DFT results

HSE06 run on rhombohedral graphite (C), 2D sheet, thickness of 3 layers (remark: doubtful) finished: workfunction = 4.34 eV; vs measured: C (graphene, P63/mmc): work function 4.34 eV (monolayer, film)
r²SCAN run on GaNbO4 (C2/m), (110) surface, 10.8 Å film finished: electron affinity χ = 3.65 eV
r²SCAN run on ThCN (C2/m), Ba-for-Th substitution, 1 out of 8 (remark: doubtful: the moment doesn't fit the electron count, so bands are partly filled on this k-mesh) finished: total magnetic moment per cell = 1.556 Bohr magnetons, largest local magnetic moment (spin contribution) = 0.198 Bohr magnetons
PBEsol+D3 run on KNa₃H₄ (Pm3̄m, No. 221) finished: incompressibility = 19 GPa
PBEsol run on Mn₃Fe₄ (R3̄m, No. 166), (0001)-oriented surface, 5.6 Å thin film (remark: doubtful) finished: density of states N(E) averaged over approximately EF ± 0.2 eV = 1.058 states/eV per atom, spin polarization near EF = -2.26 %, largest local magnetic moment (spin contribution) = 2.670 Bohr magnetons
PBEsol run on InGaAlSb₃ (P3m1, No. 156), (112̄0)-oriented surface, 8.9 Å thin film finished: mean nearest-neighbour distance = 2.680 angstrom, geometric slab thickness excluding atomic radii = 7.650 angstrom, minimum nearest-neighbour distance = 2.630 angstrom
PBE run on InGaN2 (Pmn21), (100) surface, 8.5 Å film finished: surface energy σ = 1.24 J/m2
SevenNet-0+D3(BJ) (machine-learned potential) run on SiGe (Cm, No. 8), neutral V_Ge defect (site 3 of 4), biaxially strained by -2% in the (112̄0) plane ({110} in cubic notation), cell of 32 atoms, germanium-rich conditions finished: formation energy E_f = 1.06 eV